Calculated properties

crystal  symmetry  system  method  V/N [Å^3/atom]  expt.
Zn3SnSe5  P6_3/mmc, hexagonal  -  r2SCAN+rVV10  24.2  -
W5MnIr6  Pmm2, orthorhombic  -  r²SCAN  14.7  -
YCoAl4  Pmma, orthorhombic  -  r²SCAN  16.8  -
Ni2O3  R-3c  -  r²SCAN  8.9  -
LaNbSn2  Amm2, orthorhombic  -  r²SCAN  27.1  -
Nb5Pd  Cmmm, orthorhombic  without spin polarization  r²SCAN  17.4  -
YMo3O6  Ia-3  -  r2SCAN+U  13.0  -
In5Si2  P3m1, trigonal  -  r²SCAN  25.3  -
B2SeS2  Cc, monoclinic  -  r2SCAN+rVV10  14.9  -
TaFeAl2  Cmcm, orthorhombic  -  r²SCAN  14.8  -
TiNb2O5  R-3, rhombohedral  -  r2SCAN+U  12.5  -
Ta2NbO8  P-1, triclinic  -  r²SCAN  13.3  -
Cu2Mo2Te5  P2_1/c, monoclinic  -  r2SCAN+rVV10  22.9  -
Zr2FeRh  Fm-3m, cubic  -  r²SCAN  17.2  -
Zn2HfO4  Cc  -  r²SCAN  12.1  -
La2SiN2S2  P2_1, monoclinic  -  r2SCAN+rVV10  19.4  -
ordered Zr0.5Ti0.5Mn2  F-43m, cubic  -  PBEsol  13.1  -
MoSe4  P2_1, monoclinic  -  r2SCAN+rVV10  25.1  -
Fe10V9O30  P1  -  r2SCAN+U  10.2  -
TiAsO3  C2  -  r2SCAN+U+rVV10  13.4  -
RuV2O6  P2_1, monoclinic  -  r2SCAN+U  10.1  -
Ta3C2O2  P-3m1, trigonal  -  r2SCAN+rVV10  11.4  -
Ca3Sb  P4/nmm, tetragonal  -  r²SCAN  34.8  -
NaTiHg  P4/nmm, tetragonal  -  r²SCAN  22.9  -
Mo2MnRu3Zn2  Pn-3m, cubic  -  r²SCAN  14.0  -
SbCNS3F6  P-1, triclinic  -  r2SCAN+rVV10  15.6  volume 16.53 Å³/atom (173 K, diffraction)
Ni2InRuO6  R3  -  r2SCAN+U  10.8  -
Ba3YN3  Cm, monoclinic  -  r²SCAN  27.6  -
HfWO4  P21/c  -  r²SCAN  11.7  -
Sc3RhB2  P63/mmc  -  r²SCAN  15.4  -
Sc2Ge5  Cmmm, orthorhombic  -  r²SCAN  20.7  -
GdNi3O6  P2_1/c, monoclinic  -  r2SCAN+U  11.7  -